Computed values

r2SCAN+rVV10 gives the (10-10) hexagonal Pt2Si surface (film 16.9 angstroms in thickness) (remark: doubtful: it includes the strain energy of another functional's geometry) a γ_surf of 1.92 J/m². DFT (PBE) predicts that boron replacing carbon (site 1 of 2) in W2C (P-31m, No. 162) (1-in-9 replacement) has a ΔE_sub of -0.07 eV. HSE06 hybrid DFT predicts that the (11-20) GaAl4P4As surface (R3m, No. 160) (film 5.8 angstroms in thickness) has an ionization energy of 5.97 eV. revTPSS gives the (11-20) A-type Y2O3 surface (film 7.3 angstroms in thickness) a computed E_gap of 2.95 eV. In the lab, bulk Y2O3 (cubic, Ia-3) shows a band gap of 5.6 eV. DFT (PBEsol) gives the neutral hydrogen interstitial in Cu (Fm-3m, No. 225) (vs. pure elements, 27 atoms/cell) a formation enthalpy of 0.31 eV. HSE06@PBE gives the (110) zinc-blende CdS surface (film 8.2 angstroms in thickness) a conduction band minimum below the vacuum level of 4.13 eV. Measurements on CdS (P63mc) find an electron affinity of 4.8 eV (single crystal, photoemission). DFT-LDA predicts that the (101) RbInTe2 surface (I4/mcm, No. 140) (film 11.3 angstroms in thickness) has a conduction band minimum below the vacuum level of 3.58 eV. DFT (PBEsol) gives SrZnOS (Cmcm, No. 63) a ΔH_f of -1.85 eV per atom. DFT (PBEsol) gives the (100) SnGeO4 surface (Cmmm, No. 65) (film 12.9 angstroms in thickness) a γ_surf of 1.16 J/m². PBE+D3(BJ) predicts that a 2D sheet of CaCdBr4 (P2/m, No. 10) (3-layer stack) has a mean nearest-neighbor separation of 2.824 Å, a distance between the outermost atomic planes of 15.85 Å and a mean spacing of neighbouring layers of 6.315 Å. HSEsol predicts that the (100) surface of LiCuO2 (C2/m) (12.5 Å film) (remark: doubtful: the step to a band edge, which was taken from another method's bands, may not hold here) has a conduction band minimum below the vacuum level of 5.56 eV. DFT (PBEsol) gives a neutral S vacancy in a sheet of PtS2 (under +2% of biaxial strain in its plane, 36-atom cell, S-rich) a formation enthalpy of 2.20 eV. PET-OMat-S (machine-learned potential) gives phosphorus replacing tellurium in SnGeSTe (R3m, No. 160) (1-in-7 replacement) a ΔE_sub of 0.53 eV. HSE06@PBE gives the (010) surface of Ta2O5 (Pmmn) (13.0 Å film) an ionization energy of 6.81 eV. MACE-MPA-0+D3(BJ) (machine-learned potential) gives bismuth replacing selenium (next to 3 In) in InGaSeTe (P3m1, No. 156) (1-in-8 replacement) a ΔE_sub of 1.61 eV. optB88-vdW gives Ta3Nb (Fm-3m, No. 225) a volume of 18.1 Å³/atom.